Simulation summary

diamond cubic Si (Fd-3m) by WC => mean atomic volume 20.4 Å³ per atom [expt.: volume 20.02 Å³/atom (298 K, diffraction)]
chromium nitride (I4/mmm), C(N) center, sublattice concentration 1/16 by PBEsol (remark: doubtful) => DOS within ~0.4 eV of EF 0.653 states/eV per atom, spin polarization P close to the Fermi level -1.45 %
gamma-yttrium disilicate by PBEsol => cell parameter a 4.720 Å, lattice constant b 10.82 Å, unit-cell edge length c 5.566 Å, density 4.066 g/cc, average distance from each atom to its closest neighbor 1.751 Å, β angle of the conventional unit cell 95.99 degrees [expt.: density 4.04 g/cm³ (γ, theoretical (X-ray) density)]
Al5Cu2Ni3 (C2/m) by PBE => DOS within ~0.4 eV of EF 0.346 states/eV per atom, energy of mixing ΔE_mix (reference states: AlCu and AlNi, both in space group C2/m) -19.74 meV/atom
SrAg2Hg (Cmcm), (001) surface, 3.8 Å film by r2SCAN (remark: doubtful: it includes the strain energy of another functional's geometry) => γ_surf 0.77 J/m2
GaAlO3 (R-3) by MACE-MPA-0 (machine-learned potential) => highest Gamma-point phonon wavenumber of the calculated cell 679.9 cm-1, energy of mixing ΔE_mix (reference states: Al2O3 and Ga2O3, both in space group R-3) 10.06 meV/atom
WGeSi (P4/mmm) by PBEsol => stiffness matrix element C33 463.1 GPa, stiffness matrix element C44 181.1 GPa
tin monoxide (Pmmn), Ga(Sn) center, 25% Ga doping, -1.6% biaxial strain in the (100) plane by LDA => DOS within ~0.4 eV of EF 0.185 states/eV per atom
bcc iron (001) surface, slab thickness = 11.2 Å by AM05 => DOS within ~0.2 eV of EF 1.269 states/eV per atom, spin polarization P close to the Fermi level -8.80 %, maximum atom-resolved spin moment 3.019 μB
Al3Ga (100) surface (P21/m), slab thickness = 19.9 Å by r2SCAN (remark: doubtful: it includes the strain energy of another functional's geometry) => γ_surf 0.74 J/m2
TiZrCN (P4/mmm), (110) surface, 11.2 Å film by PBEsol => γ_surf 1.39 J/m2
GeSi3 (100) surface (Pmn21), H-terminated 7.8 Å slab by HSE06@PBE => calculated bandgap 1.84 eV